formula & space group & system & method & remark & result & experimental value \\
\hline
ZrGeO4 & I-4m2 & - & DFT-r2SCAN & - & calculated E$_g$ 3.68 eV & - \\
β-quartz silica & - & (10$\bar{1}$0) plane strained biaxially by +1.6% & DFT-PBE & - & volume 14.2 Å³ per atom & unstrained SiO2 (P6222): volume 13.23 Å³/atom (diffraction) \\
D1a MoNi$_4$ & - & - & DFT-r2SCAN & - & electronic DOS in a window of about ±0.2 eV centered on the Fermi energy 0.964 states/eV per atom & - \\
B1 silicon carbide & - & (001) plane strained biaxially by +1% & PET-OMat-S (machine-learned potential) & - & volume 8.5 Å³ per atom & unstrained SiC (24-layer polytype, R3m): volume 10.37 Å³/atom (diffraction) \\
α-SnSe & Pnma & - & rev-vdW-DF2 & - & calculated E$_g$ 0.53 eV & band gap 0.9 eV (orthorhombic GeS type) \\
MgAg$_2$ & P6$_3$/mmc, No. 194 & - & DFT-PBE & - & calculated density 6.717 g/cm³; ⟨d$_{NN}$⟩ 2.864 Å; lattice parameter a 5.574 Å; lattice parameter c 8.823 Å; shortest Ag nearest-neighbor distance 2.712 Å & - \\
FeMnPtNi & Pmmm, No. 47 & (001) plane strained biaxially by +2% & DFT-PBEsol & - & longest Ni bond length in the first coordination shell 2.633 Å; strain component in the direction normal to (001) -2.039 % & - \\
LaNi6Si4 & P-6m2 & - & DFT-PBE & - & maximum local spin moment 0.000 μB & - \\
Sr2HfZrO6 & Fm-3m & - & SevenNet-0 (machine-learned potential) & - & ΔH$_f$ -3.31 eV/atom & - \\
wurtzite ZnSe & P63mc & +1.5% biaxial strain in the (0001) plane & DFT-PBEsol & - & lattice parameter a 4.039 Å; lattice parameter c 6.481 Å; calculated density 5.236 g/cm³; ⟨d$_{NN}$⟩ 2.451 Å; shortest Zn nearest-neighbour distance 2.451 Å; longest Zn bond length in the first coordination shell 2.462 Å & unstrained ZnSe (wurtzite, P63mc): a = 3.996, c = 6.55 Å, density 5.26 g/cm³ (300 K) \\
sellaite (magnesium fluoride) & - & - & PET-MAD-S 1.6 (machine-learned potential) & - & volume 10.8 Å³ per atom & volume 10.87 Å³/atom (diffraction) \\
NbSeS & P-3m1 & - & r²SCAN+D3(BJ) & - & volume 20.8 Å³ per atom & - \\
Si$_6$Ge$_5$Sn & P3m1, No. 156 & under uniaxial strain of +2% in the [0001] direction, other dimensions fixed & DFT-PBEsol & - & ⟨d$_{NN}$⟩ 2.435 Å; shortest Ge nearest-neighbour distance 2.433 Å; longest Ge bond length in the first coordination shell 2.556 Å & - \\
TiCd & P4/nmm, No. 129 & - & WC & - & electronic DOS in a window of about ±0.2 eV centered on the Fermi energy 0.607 states/eV per atom & - \\
TiNi$_3$Si$_3$Ge & Pm, No. 6 & keeping the TiPt$_3$Si$_3$Ge lattice & TPSS & - & electronic DOS in a window of about ±0.2 eV centered on the Fermi energy 0.694 states/eV per atom & - \\
Ga$_2$AlNAs$_2$ & P3m1, No. 156 & +1.5% biaxial strain parallel to (0001), zero out-of-plane strain & DFT-PBE & - & calculated E$_g$ 0.00 eV & - \\
β-tin monosulfide & Cmcm, No. 63 & - & PET-MAD-S 1.6 (machine-learned potential) & - & ΔH$_f$ -0.48 eV/atom & SnS (Pnma): formation enthalpy -100.42 kJ/mol (298 K) \\
wurtzite boron phosphide & - & (0001) plane strained biaxially by -0.5% & DFT-PBE & - & electron effective mass m* 0.35 m_e & unstrained BP (zincblende, F-43m): electron mass 0.67 m_e (300 K) \\
Zr$_2$TiSiO$_8$ & Cmm2, No. 35 & - & DFT (LDA) & doubtful: it includes the strain energy of another functional's geometry & ΔH$_f$ -3.42 eV/atom & - \\
YVCoAu & Amm2, No. 38 & - & DFT-PBE & - & ΔH$_f$ -0.05 eV/atom & - \\
In3PSb2 & Imm2 & +1.5% uniaxial strain along [100] & revPBE & - & volume 33.5 Å³ per atom & - \\
ZrCo$_3$B$_2$ & P6/mmm, No. 191 & [11$\bar{2}$0] axis strained uniaxially by -1% & DFT-PBE & - & volume 10.3 Å³ per atom & unstrained ZrCo3B2 (P6/mmm): volume 10.39 Å³/atom (diffraction) \\
ordered Co$_2$Hf$_{0.5}$Zr$_{0.5}$Si$_2$ & C2/m, No. 12 & - & DFT (LDA) & - & electronic DOS in a window of about ±0.2 eV centered on the Fermi energy 0.551 states/eV per atom & - \\
MgCoO2 & Pmc21 & - & DFT-PBEsol & - & longest O bond length in the first coordination shell 1.985 Å & - \\